- rhombohedral GeSe: rev-vdW-DF2 density 5.449 g/cm³, mean distance to the nearest neighbour 2.674 Å, lattice constant a 3.961 Å, lattice constant c 10.20 Å, shortest distance from Ge to another atom 2.674 Å [experimental value: c = 10.01 Å (powder XRD); GeSe (Pnma): density = 5.6 g/cm³]
- ClNi2P in P-4m2, no. 115, +3% biaxial (001) strain at constant perpendicular cell length: DFT-r2SCAN theoretical band gap 0.00 eV